PET-OMat-S (machine-learned potential) gives Cd₃Cu₃S₅Se (Cm) a G_Hill of 13.68 GPa and a Young's modulus (Voigt–Reuss–Hill average) of 38.22 GPa.

DFT (PBEsol) gives ordered W₀.₃₇₅Mo₀.₆₂₅N (C2/m) (+1% uniaxial strain along [001]) a mean atomic volume of 10 Å^3/atom.

PBE0@PBE predicts that ordered Ge₀.₁₈₇₅Si₀.₈₁₂₅ (Pm) has a calculated VBM–CBM gap of 1.8 eV.

GLLB-SC predicts that α-Si₃N₄ (P31c) (-1.5% uniaxial strain along [0001]) (remark: doubtful) has a harmonic average of the effective mass of holes over crystal directions of 1.418 m₀.

PET-MAD-S 1.6 (machine-learned potential) predicts that a two-dimensional crystal of GaSe (-1% uniaxial strain along a shortest lattice vector) has a lowest optical-branch frequency at the BZ center (negative for an imaginary mode) of 54.04 cm-1.

DFT (PBE) predicts that ordered Si₀.₅Sn₀.₅ (P6₃mc) (+1% uniaxial strain along [1-100]) (remark: doubtful: so small a gap may close between the k-points) has a calculated VBM–CBM gap of 0.0 eV.

DFT (PBE) predicts that ordered Ca₀.₅Sr₀.₅O₂ (I422) has a calculated minimum vertical band gap of 2.982 eV.

MACE-MPA-0 (machine-learned potential) gives AgInBr₂ (P3̄m1) (+3% biaxial strain in the (0001) plane) an energy relative to the unstrained structure of 3.964 meV/atom and an average of the two in-plane principal stresses (tension taken as positive) of 0.647 GPa.

DFT (LDA) gives SnCdS₂ (P4mm) (at 0.5 GPa) a mean atomic volume of 22 Å^3/atom.

DFT (PBE) predicts that B2 AuZn has a mean atomic volume of 16 Å^3/atom. In experiments on it, the volume is 15.48 Å³/atom (diffraction).

DFT (PBEsol) predicts that Ta₃Al₃C₅ (P6₃/mmc) (-1% uniaxial strain along [1-100]) has a calculated VBM–CBM gap of 0.0 eV.

DFT (r2SCAN) predicts that chalcopyrite AgAlSe₂ has a mean atomic volume of 25 Å^3/atom. As measured, it has a volume of 23.83 Å³/atom (diffraction).